Computed values

ordered Ga0.5Al0.5N [R3m, no. 160] / DFT-PBEsol / ΔH_f -0.3 eV/atom
yttrium monoaluminate [R-3c, no. 167], started as R-3c / DFT-PBEsol / volume 10 Å^3/atom; vs expt.: YAlO3 (P63/mmc): volume = 12.34 Å³/atom (diffraction)
zirconium monogermanide [Fm-3m, no. 225] / DFT-PBEsol / volume 20 Å^3/atom
rhombohedral elemental bismuth, -1% biaxial strain in the (0001) plane / vdW-DF / volume 41 Å^3/atom; vs expt.: unstrained Bi (R-3m): volume = 35.38 Å³/atom (diffraction)
NbRu [P4/mmm, no. 123] / revPBE / density of states within about 0.2 eV of the Fermi energy 1.158 states/eV per atom / mean carrier speed at the Fermi energy 4.674 10⁵ m/s
h-boron nitride [P63/mmc, no. 194], at 2 GPa / DFT (LDA) / calculated bandgap energy 3.2 eV; vs expt.: BN (hexagonal, P63/mmc) at ambient pressure: band gap = 6.4 eV (approximate)
ordered HgS0.5Se0.5 [P3m1, no. 156] / PET-OMAD-S (machine-learned potential) (remark: without LO-TO splitting) / highest optical phonon frequency at Γ 242 1/cm
CuAl2-type CuIn2 [I4/mcm, no. 140] / SevenNet-0 (machine-learned potential) / ΔH_f 0.0 eV/atom
TiWCo4 [F-43m, no. 216] / DFT-PBE / volume 12 Å^3/atom
AlB3N4 [Pmm2, no. 25], at 1 GPa / PBE0@PBE / calculated bandgap energy 4.5 eV
FeNiTe2 [P-3m1, no. 164], -3.6% biaxial strain in the (11-20) plane, other dimensions held / DFT-PBEsol / nearest-neighbor distance averaged over all atoms 2.501 Å / shortest Te nearest-neighbour distance 2.497 Å / longest Te bond length in the first coordination shell 2.578 Å
Mo6Co8Ni8Ge7 [Fm-3m, no. 225] / DFT-PBE / largest local spin magnetic moment μ_spin 0.510 Bohr magnetons